First-principles data

When ordered Zr0.5Ti0.5I2 (space group Pmn21, no. 31) is calculated with r2SCAN+rVV10, the crystallographic density D_x is 5.68 g/cm³, the energy above the convex hull of competing phases is 25 meV/atom and the energy of cohesion is 3.74 eV/atom.

When LiLaSi2O6 (space group C2/c, no. 15) is calculated with TASK, the calculated energy difference ΔE_g between the smallest direct and fundamental band gaps in TASK is 0.03 eV.

When RbNbN2 (space group R-3m, no. 166) is calculated with PBE, the volume per atom is 15 A^3/atom.

When CdInAlSe4 (space group I-4) is calculated with r2SCAN+rVV10, the net magnetization is 0.0 μB/atom.

When Th6Pb2C (space group I4/mmm, no. 139) is calculated with r2SCAN+rVV10, the volume per atom is 28 A^3/atom.

When La5Pt3 (space group I4/mcm, no. 140) is calculated with PBE, the net magnetization is 0.0 μB/atom.

When sodium cyanate (NaOCN) (space group P21/c, no. 14) is calculated with PBE, the net magnetization is 0.0 μB/atom.

When MnTiF8 (space group Imm2, no. 44) is calculated with r2SCAN+U, the volume per atom is 12 A^3/atom.

We ran r2SCAN+rVV10 on PdSiBr7 (space group P-1, no. 2) (spin-paired calculation) and found that its formation energy is -0.6 eV/atom.

When CaCu3Ni4O12 (space group Im-3) is calculated with r2SCAN, the site magnetic moment (max.) is 0.75 Bohr magnetons, the net magnetization is 0.19 T, the abs((N_↑ − N_↓)/(N_↑ + N_↓)) at E_F is 100 % and the energetic preference for ferromagnetism over the lowest-lying alternative ordering is 106.1 meV per magnetic atom.

We ran r2SCAN on Ca2SiTeO6 (space group Cmc21, no. 36) and found that its formation energy is -2.6 eV/atom.

In the lab, CuCl (P63mc) shows a volume of 21.25 Å³/atom (diffraction). We ran r2SCAN+rVV10 on SC16 copper monochloride and found that its volume per atom is 17 A^3/atom.